Calculated properties

Q: What does LDA give for InGa2Se3 (space group Cm)?
A: The m_h* (harmonic average over directions) is 0.147 m_e.

Task: estimate the MACE-MPA-0 (machine-learned potential) result for Ca4Se3O (space group Pm-3m).
Answer: θ_D from elastic constants 357.5 K

Task: estimate the GGA-PBEsol result for rock salt lithium bromide.
Answer: mean atomic volume 19.8 Å3/atom
When it is measured, the volume is 20.81 Å³/atom (diffraction).

Q: What does r²SCAN give for a (11-20) slab of MgInAlO4 (space group R3m) (film thickness 8.3 Å)?
A: The E_vac − E_CBM is 3.49 eV.

Q: What does GGA-PBEsol give for a neutral Si vacancy in SnSiO4 (space group P-421m) (24-atom cell)?
A: The total spin magnetic moment of the cell is 3.973 μ_B and the max. atomic spin moment m_s is 0.525 μ_B.

Q: What does GGA-PBEsol give for a nanosheet of tantalum disulfide?
A: The average DOS within approximately ±0.4 eV of the Fermi level is 0.443 states/eV per atom.

Task: estimate the GGA-PBE result for a slab cut parallel to the (111) plane of NiTi2 (~10 Å thick, outermost Ti replaced by Mo).
Answer: avg. NN distance r_NN 2.451 Å, vertical distance between the top and bottom atoms 7.283 Å and substituent–host NN distance in the slab 2.386 Å

Task: estimate the GGA-PBE result for a nanosheet of indium(III) bromide (space group C2/m) (number of layers: 1).
Answer: theoretical minimum direct band gap 3.046 eV

Task: estimate the LDA result for Nb3WO8 (space group C2/m) (remark: doubtful: it includes the strain energy of another functional's geometry).
Answer: ΔE_f -2.88 eV/atom

Task: estimate the HSE06@PBE result for a (11-20) slab of ordered AlAs0.5Sb0.5 (space group P3m1) (film thickness 8.4 Å).
Answer: theoretical minimum direct band gap 1.897 eV

Q: What does GGA-PBE give for LiCu (space group P4/mmm)?
A: The mean atomic volume is 13.1 Å3/atom.

Q: What does RPBE give for a (110) slab of Heusler VCo2Sn (film thickness 4.3 Å) (remark: doubtful)?
A: The magnetic moment per atom is 0.09 Bohr magnetons per atom.

Q: What does GGA-PBEsol give for a (100) slab of ordered Ga0.5Al0.5N (space group Pmn21) (film thickness 9.4 Å)?
A: The surface energy is 2.14 J/m2.

Q: What does GGA-PBE give for CdSnSiGeO7 (space group P1)?
A: The average distance d_avg from Si to the 4 nearest atoms is 1.650 Å.

Q: What does HSEsol give for a (100) slab of SnSi2 (space group I41/amd) (4.1 Å thick hydrogen-passivated film)?
A: The theoretical bandgap is 2.00 eV.

Task: estimate the LDA result for a (11-20) slab of SnGeSSe (space group R3m) (film thickness 8.0 Å).
Answer: E_vac − E_CBM 4.20 eV

Q: What does LDA give for RbNiCl3 (space group P63/mmc)?
A: The theoretical maximum gap around the Fermi energy is 0.623 eV and the theoretical gap between the highest occupied and lowest unoccupied levels is 0.623 eV.

Q: What does GGA-PBEsol give for beta-magnesium pyrophosphate?
A: The a-axis lattice constant is 6.470 Å, the b lattice parameter is 8.317 Å, the unit-cell parameter c is 4.515 Å, the calculated density is 3.128 g/cm^3, the avg. NN distance r_NN is 1.631 Å and the conventional unit cell angle β is 103.5 °.
In experiments on Mg2P2O7 (monoclinic, P21/c), the density is 3.058 g/cm³.

Task: estimate the GGA-PBEsol result for a (100) slab of anatase titanium dioxide (space group I41/amd) (film thickness 5.7 Å).
Answer: surface energy 0.79 J/m2
As measured, TiO2 (anatase, I41/amd) has a mean surface energy of 0.7 J/m².

Task: estimate the PET-MAD-S 1.6 (machine-learned potential) result for HfZrMo2C4 (space group C2/m).
Answer: Voigt–Reuss–Hill shear modulus 151.8 GPa and VRH-averaged elastic modulus E 380.4 GPa

Q: What does GGA-PBEsol give for ordered Cd0.5Hg0.5Te (space group R3m)?
A: The ΔE_f is -0.26 eV/atom.

Task: estimate the r²SCAN result for InGaS3 (space group R3c).
Answer: a-axis lattice constant 6.386 Å, unit-cell parameter c 17.16 Å, calculated density 4.615 g/cm^3, avg. NN distance r_NN 2.414 Å and smallest interatomic separation 2.378 Å

Q: What does GGA-PBEsol give for lithium chloride (space group I4/mmm)?
A: The theoretical bandgap is 6.40 eV.
As measured, LiCl (NaCl structure, Fm-3m) has a band gap of 9.4 eV.

Task: estimate the GGA-PBEsol result for a nanosheet of CaMg2I6.
Answer: a-axis lattice constant 4.214 Å, b lattice parameter 22.08 Å and vertical distance between the top and bottom atoms 3.523 Å